First-principles data

Formula & Space group & Case & expt. & Theory & Remark & Result \\
\hline
Sn & R-3 & - & - & revTPSS & doubtful: it includes the strain energy of another functional's geometry & energy relative to the P63/mmc phase 8.45 meV per atom \\
lanthanum scandate & P2/m & - & - & r2SCAN & - & hole effective mass m$_{h}$* harmonically averaged over directions 1.587 mₑ \\
Sn5Ge4C & R3m & - & - & SevenNet-l3i5 (machine-learned potential) & - & VRH shear modulus G 17.83 GPa; Young's modulus (Voigt–Reuss–Hill average) 48.63 GPa; C11 80.27 GPa; C12 46.27 GPa; C13 46.00 GPa; C33 102.1 GPa \\
wurtzite GaP & P63mc & at 1.5 GPa & - & PET-MAD-S 1.6 (machine-learned potential) & doubtful: it includes the strain energy of another functional's geometry & enthalpy relative to the P63/mmc phase -532.1 meV per atom \\
Pb$_{3}$SeO$_{6}$ & P2$_{1}$/m & - & - & r²SCAN+rVV10 & doubtful & hole effective mass m$_{h}$* harmonically averaged over directions 2.853 mₑ \\
boron arsenide & P-6m2 & - & BAs (cubic, F-43m): Poisson's ratio = 0.22 & LDA & - & C33 21.82 GPa; C44 6.01 GPa; Poisson's ratio (Voigt–Reuss–Hill average) 0.237 \\
SnSiO$_{4}$ & Imm2 & - & - & TPSS & - & volume 21.6 Å^3/atom \\
TaCu$_{3}$As$_{2}$I$_{2}$ & Cmm2 & under biaxial strain of +1.5% in the (010) plane & - & PBEsol & - & calculated direct band gap 0.836 eV \\
YMnNi & Pnma & - & - & PBE & - & lattice parameter a 6.704 Å; length of lattice vector b 4.135 Å; length of lattice vector c 7.752 Å \\
NiCo$_{3}$Si$_{4}$ & R3 & +1.2% [0001] uniaxial strain & - & AM05 & - & D(E) averaged from about 0.2 eV below to about 0.2 eV above E$_{F}$ 0.399 states/eV per atom; E$_{strain}$ 1.494 meV per atom; uniaxial normal stress (compression negative) 3.788 GPa \\
PtNa$_{2}$C$_{2}$ & P-3m1 & - & - & TPSS & - & volume 18.6 Å^3/atom \\
rock-salt lead telluride & Fm-3m & - & highest zone-centre phonon = 31.69 cm⁻¹ (300 K, zone-centre TO phonon) & PBE & without LO-TO splitting & ω$_{max}$(Γ) 27 cm-1 \\
Mo$_{2}$NbZr$_{3}$N$_{6}$ & Cm & - & - & r2SCAN & - & D(E) averaged from about 0.4 eV below to about 0.4 eV above E$_{F}$ 0.231 states/eV per atom \\
Zn$_{2}$SSe & P3m1 & under biaxial strain of -1.2% in the (0001) plane & - & Stillinger-Weber (force field) & - & E$_{strain}$ 2.673 meV per atom; mean in-plane normal stress in the tension-positive convention -1.712 GPa \\
YVS6 & - & sheet & - & PBEsol & not the ground state; doubtful & E$_{vac}$ − E$_{F}$ 5.77 eV \\
GaIn$_{3}$Te$_{2}$Se$_{2}$ & P3m1 & under biaxial strain of +0.8% in the (0001) plane & - & r²SCAN+D3(BJ) & - & lattice parameter a 4.137 Å; length of lattice vector c 17.14 Å; mass per unit volume 5.409 g/cm^3; average nearest-neighbor distance 2.691 Å; min. Te–1NN distance 2.801 Å; maximum first-shell bond length around tellurium 2.804 Å \\
MoHfN$_{2}$ & Pmm2 & - & - & r²SCAN+rVV10 & - & volume 10.8 Å^3/atom \\
BiAgCl$_{4}$ & - & 2D slab, uniaxial ε = +1% along the shortest lattice translation & - & PBE & - & E$_{strain}$ 0.436 meV per atom; uniaxial membrane stress (negative in compression) 0.249 N/m \\
CuTa & P-6m2 & - & - & BLYP & - & D(E) averaged from about 0.2 eV below to about 0.2 eV above E$_{F}$ 0.690 states/eV per atom; ⟨v$_{F}$⟩ 4.769 10⁵ m/s \\
Sn$_{2}$NiCo & P-3m1 & - & - & MACE-MPA-0 (machine-learned potential) & - & volume 17.4 Å^3/atom \\
lonsdaleite silicon & - & - & band gap = 1.2 eV (4-layer polytype, optical transmission) & GW (G₀W₀@PBEsol) & - & calculated E$_{g}$ 0.90 eV \\
SnGe$_{2}$N$_{4}$ & Pm & - & - & PBE & - & min. Sn–1NN distance 1.989 Å; maximum first-shell bond length around tin 2.057 Å \\
Sn2PbSeTe2 & P-3m1 & - & - & TPSS & doubtful: it includes the strain energy of another functional's geometry & formation energy -0.40 eV per atom \\
Bi$_2$FeAlO$_6$ & No. 146 & - & - & PW91 & doubtful & electron effective mass 6.87 mₑ \\